PdCuTa3 (Fmm2)
functional: v2-sregTM
DOS within ~0.4 eV of EF: 0.695 states/eV per atom

Na2GeSe3 (P21/c)
functional: HSE
heat of formation: -0.86 eV/atom

IrCoZn6 (Pmm2), neutral Zn vacancy (site 1 of 4), 32-atom cell
functional: HISS
DOS within ~0.4 eV of EF: 0.282 states/eV per atom

1T-platinum disulphide (P-3m1)
functional: rVV10
hole effective mass (harmonic mean over directions): 0.712 m_0

Zn3AgRh2 (Cmmm), neutral point defect Ag(Zn) (14-fold site), supercell of 24 atoms
functional: vdW-DF3-opt1
DOS within ~0.4 eV of EF: 0.259 states/eV per atom

Al2Ni3Co3Nb4 (Pm)
functional: HSE
remark: doubtful: the cell and its end members may not have kept one structure
ΔE_mix vs. P63/mmc Nb2Co3Al and P63/mmc Nb2Ni3Al: -15.39 meV/atom

Al6PtSr (P4/mmm), neutral point defect Va(Sr), 32 atoms per supercell, pure elements as reference
functional: r²SCAN
remark: doubtful
defect formation energy: 3.04 eV

CaSrBa2S4 (Cmmm)
functional: HSE
arithmetic mean of the Voigt and Reuss shear moduli: 29.97 GPa
Hill Young's modulus EH: 74.55 GPa
ΔE_mix vs. Cmmm Sr3CaS4 and Cmmm Ba3CaS4: 35.19 meV/atom
Poisson's ratio (Hill): 0.244
longitudinal sound velocity vl (polycrystalline): 4.860 km s⁻¹
shear sound speed (polycrystalline): 2.829 km s⁻¹

TaYN2O (Pmc21), (010) slab, 18.4 Å slab
functional: r²SCAN+D3(BJ)
theoretical E_gap: 2.62 eV
experimental value: bulk TaYN2O (alloy, Pnma): band gap = 2.1 eV (diffuse reflectance)

nickel(II) metavanadate (Amm2), (010) slab, 10.7 Å slab
functional: r²SCAN
theoretical E_gap: 1.21 eV

Y2MgS3 (I4/mmm), (100) slab, 7.6 Å slab
functional: r²SCAN
work function: 2.95 eV

HfTeSe4, point defect Cl(Se) (next to 2 Hf and 1 Te) in a sheet, sublattice concentration 1/24
functional: GGA-PBEsol
remark: doubtful
substitutional energy: -0.31 eV

Ca2ScTaO6 (Fm-3m)
functional: r²SCAN
atomic volume: 12.9 Å3/atom

Ni5SbGe2S8 (I-4m2), dopants far apart
functional: HSEsol
DOS within ~0.4 eV of EF: 0.505 states/eV per atom

TlCO2H (Pnna), (001) surface, 8.7 Å film
functional: HISS+SOC
electron affinity (EA): 3.04 eV

MgPtPd4 (Cmmm), (100) surface, 7.8 Å film
functional: HSE
remark: doubtful: it includes the strain energy of another functional's geometry
γ_surf: 1.55 J/m2